- Bi₂O₂Se [I4/mmm], +0.75% uniaxial strain along [100]: LAK average volume per atom 19.6 Å³ per atom; vs experimental value: unstrained Bi2O2Se (I4/mmm): volume = 18.49 Å³/atom (diffraction)
- Mg2PbZn2Te5 [R3m]: PET-MAD-S 1.6 (machine-learned potential) average volume per atom 33.8 Å³ per atom
- Cu4Ru2NiAl9 [P4mm]: PET-OMat-S (machine-learned potential) average volume per atom 13.5 Å³ per atom
- C4H12Cl6O4Ta2 [P-1]: vdW-DF2 average volume per atom 14.1 Å³ per atom
- SrMnZnAs [P4/nmm]: PBEsol average volume per atom 20.7 Å³ per atom
- In₂AlSe₄ [I4̄]: PET-MAD-S 1.6 (machine-learned potential) average volume per atom 29.2 Å³ per atom
- UWB4 [Cmmm], +3% biaxial strain in the (001) plane: PET-OMat-S (machine-learned potential) average volume per atom 10.8 Å³ per atom
- CdAg4As2 [R-3m]: LDA average volume per atom 17.5 Å³ per atom
- fergusonite LaNbO₄: HSE06 average volume per atom 13.9 Å³ per atom; vs experimental value: volume = 13.95 Å³/atom (diffraction)
- Ba₆SnO₈ [Fm3̄m], +3% biaxial strain in the (001) plane: PET-MAD-S 1.6 (machine-learned potential) average volume per atom 21.6 Å³ per atom
- Sc₃CoGa₃Ge₂ [P6̄2m]: r2SCAN average volume per atom 16.7 Å³ per atom
- CdZn₅S₅Se [P3m1]: HSE06 average volume per atom 21.4 Å³ per atom
- Ba₃SiAlSn₂ [Imm2]: HISS+SOC average volume per atom 34.3 Å³ per atom
- Ag₇Al [P1̄]: GFN1-xTB (tight binding) average volume per atom 18.5 Å³ per atom
- PbRu₂S₆ [P3̄1m], at 2 GPa: r2SCAN+SOC average volume per atom 18.4 Å³ per atom
- CoRh₂Se₄ [C2/m]: r2SCAN average volume per atom 18.7 Å³ per atom